Computed values

Task: estimate the DFT (LDA) result for hexagonal HfZrCSe (space group P-6m2).
Answer: average volume per atom 15.4 A^3/atom

Task: estimate the PET-MAD-S 1.6 (machine-learned potential) result for tetragonal Ba₅SrZn₂ (space group I4/mmm).
Answer: G_H 6.83 GPa, Hill Young's modulus E_H 17.46 GPa, largest normal-mode wavenumber at the simulation cell's Brillouin-zone center 97.64 1/cm, enthalpy of mixing ΔH_mix from the P4/mmm end members Sr₃Zn and Ba₃Zn -7.273 meV per atom, Poisson's ratio (Hill) 0.278 and longitudinal sound speed in the polycrystalline material 2.360 km/s

Q: What does rev-vdW-DF2 give for orthorhombic S (space group C222₁) (-1.5% biaxial strain in the (001) plane)?
A: The strain energy is 1.522 meV per atom and the average in-plane stress (tensile positive) is -0.449 GPa.

Task: estimate the PET-MAD-S 1.6 (machine-learned potential) result for monoclinic HgZn₃S₂Se₂ (space group Pm).
Answer: average volume per atom 22.7 A^3/atom

Q: What does DFT-PBEsol give for hexagonal SrHOBr (space group P6₃mc)?
A: The calculated minimum direct band gap is 4.390 eV.

Task: estimate the DFT-PBEsol result for trigonal MgZn₅Se₄Te₂ (space group P31m).
Answer: single-crystal elastic constant C33 104.2 GPa, single-crystal elastic constant C44 19.28 GPa, Poisson's ratio (Hill) 0.318, longitudinal sound speed in the polycrystalline material 4.116 km/s, transverse acoustic velocity v_T in polycrystalline form 2.128 km/s and Debye temperature from elastic constants 243.2 K

Task: estimate the DFT-r2SCAN result for monoclinic AgHgInS₃ (space group Cm) (remark: without LO-TO splitting).
Answer: ω_max(Γ) 326 1/cm

Task: estimate the DFT-r2SCAN result for trigonal TaTiSn₂C₄ (space group P3m1).
Answer: ρ_calc 7.186 g/cm3, average distance from each atom to its closest neighbor 2.090 Å, unit-cell edge length a 3.467 Å, c 11.41 Å and average Ta-site bond length (4 nearest neighbors) 2.094 Å

Task: estimate the DFT-HSE06 result for Y2In2GaN5 (space group R-3m) (-1.5% biaxial strain in the (10-10) plane).
Answer: calculated energy band gap 2.44 eV

Q: What does BEEF-vdW give for alpha′-Ag₃In (+0.5% uniaxial strain along [111]) (remark: doubtful: the k-mesh, or the interpolation on it, may be too coarse; without LO-TO splitting)?
A: The ω_max(Γ) is 134 1/cm.

Task: estimate the RPA@r2SCAN result for cubic TaAlRu₄ (space group F-43m).
Answer: ΔE_f 0.04 eV/atom

Task: estimate the DFT (LDA) result for trigonal Ta₃W₂Ru (space group P3m1).
Answer: density of electronic states g(E) within roughly 0.2 eV on either side of the Fermi level 0.512 states/eV per atom

Q: What does DFT-PBEsol give for tetragonal Lu₂SiO₅ (space group I4₁/amd)?
A: The average volume per atom is 13.8 A^3/atom.
When Lu2SiO5 (C2/c) is measured, the volume is 12.86 Å³/atom (293 K, diffraction).

Q: What does MS-PBEl give for Zr2Au (space group C2/m) (remark: doubtful: it includes the strain energy of another functional's geometry)?
A: The ΔE_f is -0.51 eV/atom.

Task: estimate the DFT-PBEsol result for Ca3NAs (space group P63/mmc).
Answer: lowest zone-centre optic mode frequency (negative when imaginary) 31.94 1/cm

Q: What does DFT-HSE06 give for PtCu3Ag2 (space group P-3m1)?
A: The ΔE_f is -0.01 eV/atom.